First-principles data

Formula; Symmetry; System; Functional; Result; experimental value
Ti4Ta3NbC8; P-1; neutral Nb-on-Ta antisite (site 1 of 2), 32-atom cell; PBEsol; near-Fermi-level density of states (DOS, window half-width ≈ 0.4 eV) 0.301 states/eV per atom; -
BaHgSnS4; Ama2; Pb substituting for Ba, 1 in 4; HISS; "theoretical largest E_g near the Fermi energy 3.610 eV; theoretical occupied-unoccupied gap 3.610 eV"; undoped BaHgSnS4 (Ama2): band gap 2.77 eV (powder)